{"formula": "AlNbO4", "sg": "I-4m2", "case": "started as I-4m2", "xc": "r²SCAN", "hole effective mass (harmonic mean over directions) [m₀]": 2.818}
{"formula": "Al3CuAs2Se2", "sg": "P-4m2", "xc": "LDA", "lowest zone-centre optic mode frequency (negative when imaginary) [1/cm]": 57.83}
{"formula": "Cs5AgO2Te", "sg": "P4/mmm", "xc": "r²SCAN", "total (electronic + ionic) dielectric constant": 9.7}
{"formula": "NiAs-type CuSn", "sg": "P63/mmc", "case": "biaxially strained by +1.2% in the (10-10) plane", "xc": "r²SCAN", "cell volume per atom [Å3/atom]": 18.8, "experiment": "unstrained CuSn (P63/mmc): volume 19.33 Å³/atom (diffraction)"}